Computed values

tetragonal ScSbO₄ in I4₁md, tetragonal, neutral Sb vacancy, 24 atoms per supercell, pure elements as reference; DFT (PBEsol); formation energy: 12.87 eV
tetragonal Li₃NbO₄ in I4/mmm, tetragonal; DFT (PBEsol); volume: 8.9 Å³/atom; vs experimental value: Li3NbO4 (C2/m): volume 9.48 Å³/atom (300 K, diffraction)
cubic CuGaGe (110) surface in F4̄3m, cubic, thickness t = 8.2 Å; DFT (r2SCAN); surface energy: 0.79 J/m2
monoclinic Ir₂Ni₈Zn in C2/m, monoclinic, Pt incorporated on the Ir sublattice, substitution level 1/6; DFT (r2SCAN); substitution energy: -0.07 eV